[SevenNet-l3i5 (machine-learned potential)] CoNi4Si10 (#139) (remark: without LO-TO splitting): top optical phonon = 371 cm⁻¹
[GGA-PBEsol] Rb3NbO8 (#121): volume = 16.2 Å³ per atom
[PET-MAD-S 1.6 (machine-learned potential)] HfZr3CN3 (R3m), +2.4% biaxial strain in the (0001) plane, other dimensions held: energy relative to the unstrained cell = 21.13 meV/atom, mean in-plane stress, positive in tension = 11.13 GPa
[GGA-PBE] hcp hafnium (remark: without LO-TO splitting): top optical phonon = 96 cm⁻¹
[GGA-PBE] Mg3ZnO4 (#11): shortest distance from Zn to another atom = 2.161 Å
[GGA-PBE] Lu2VCrO6 (#123), same cell size and shape as La2VCrO6: density of states within about 0.2 eV of the Fermi level = 0.326 states/eV per atom, spin polarisation near the Fermi level = 69.89 %, largest spin moment on one atom = 2.692 μB
[GGA-PBE] KLaZr2O6 (#38): volume = 14.5 Å³ per atom
[rVV10] HfMo3Te8 (#6): density = 7.576 g/cm³, mean distance to the nearest neighbour = 2.801 Å, lattice constant a = 6.624 Å, lattice constant b = 3.583 Å, lattice constant c = 13.76 Å, β of the conventional cell = 93.58 °
[GGA-PBEsol] LiGaSiO4 (#12), external pressure of 12 GPa: longest distance from O to its first shell of neighbours = 1.677 Å, change in volume = -7.159 %
[vdW-DF-cx] elpasolite CLLC (remark: doubtful): hole mass (harmonic mean over directions) = 1.816 m_e
[MACE-MPA-0+D3(BJ) (machine-learned potential)] VBrCl (#8) (remark: doubtful): volume = 23.0 Å³ per atom
[GGA-PBEsol] MnFePd3Ni3 (Amm2): density of states within about 0.2 eV of the Fermi level = 0.706 states/eV per atom, spin polarisation near the Fermi level = -50.30 %, largest spin moment on one atom = 3.773 μB
[GGA-PBEsol] ZrSi3O8 (#42), (100)-plane biaxial strain: +3%, cell clamped out of plane: energy relative to the unstrained cell = 23.68 meV/atom, mean in-plane stress, positive in tension = 6.147 GPa
[PET-MAD-S 1.6 (machine-learned potential)] LuF3 (P-3m1): volume = 13.7 Å³ per atom
[DFT-LDA] AuGa2 (#225): density of states within about 0.2 eV of the Fermi level = 0.298 states/eV per atom, shear modulus (Hill average) = 19.67 GPa, Young's modulus (Hill average) = 55.25 GPa, elastic constant C11 = 111.9 GPa, elastic constant C12 = 88.76 GPa, elastic constant C44 = 28.05 GPa
[GGA-PBE] ZrTiPt2Si4 (Pm), +1.5% biaxial strain in the (010) plane: density of states within about 0.2 eV of the Fermi level = 0.360 states/eV per atom, energy relative to the unstrained cell = 3.513 meV/atom, mean in-plane stress, positive in tension = 2.490 GPa
[r²SCAN] SnGeSi10 (#8): volume = 21.3 Å³ per atom
[GGA-PBEsol] MgZnO2 (#59): lattice constant a = 3.008 Å, lattice constant b = 4.241 Å, lattice constant c = 5.987 Å, density = 5.292 g/cm³, mean distance to the nearest neighbour = 2.105 Å, shortest distance from Zn to its first shell of neighbours = 2.120 Å
[GGA-PBE] Sn3Ge3P8 (#166): bulk modulus = 66 GPa
[GGA-PBEsol] Fe2CoNi (Pmmm), +2% biaxial strain in the (001) plane: density of states within about 0.2 eV of the Fermi level = 1.340 states/eV per atom, mean Fermi velocity = 2.483 10⁵ m/s, spin polarisation near the Fermi level = 8.45 %, largest spin moment on one atom = 2.180 μB
[r²SCAN] SrSnO3 (Cmcm): volume = 13.3 Å³ per atom [measured: SrSnO3 (Pnma): volume = 13.07 Å³/atom (diffraction)]
[DFT-LDA] SnSi2O6 (#21), external pressure of 12 GPa: volume = 10.5 Å³ per atom
[GGA-PBE] Cu4InBi (#187), external pressure of 8 GPa: lattice constant a = 4.484 Å, lattice constant c = 5.469 Å, density = 10.08 g/cm³, mean distance to the nearest neighbour = 2.562 Å
[GGA-PBEsol] Nb2Cr2CN (#99): volume = 11.1 Å³ per atom
[DFT-LDA] MoReS3Te (#156) (remark: doubtful: it includes the strain energy of another functional's geometry): energy of formation = -0.57 eV per atom
[vdW-DF-cx] In4Te2SeS (P3m1), -1.5% biaxial strain in the (0001) plane: energy relative to the unstrained cell = 2.984 meV/atom, mean in-plane stress, positive in tension = -1.030 GPa
[GGA-PBE] HfZr2CN2 (P3m1), at 4 GPa: density of states at the Fermi level = 0.310 states/eV per atom
[GGA-PBE] YScTa2O8 (P2), -1.6% uniaxial strain along [010] (remark: doubtful): hole mass (harmonic mean over directions) = 2.157 m_e
[DFT-LDA] SbAl3PAs3 (Pm): volume = 22.7 Å³ per atom
[DFT-LDA] P (phosphorus) (#64) (remark: without LO-TO splitting): top optical phonon = 456 cm⁻¹ [measured: highest zone-centre phonon = 467 cm⁻¹ (orthorhombic A17 black phosphorus, Raman)]
[DFT-LDA] cubic perovskite rubidium germanium iodide: volume = 38.2 Å³ per atom [measured: volume = 43.07 Å³/atom (diffraction)]
[SCC-DFTB (tight binding)] Si (silicon) (#12): bulk modulus = 90 GPa [measured: Si (Fd-3m): bulk modulus = 98.8 GPa (isothermal)]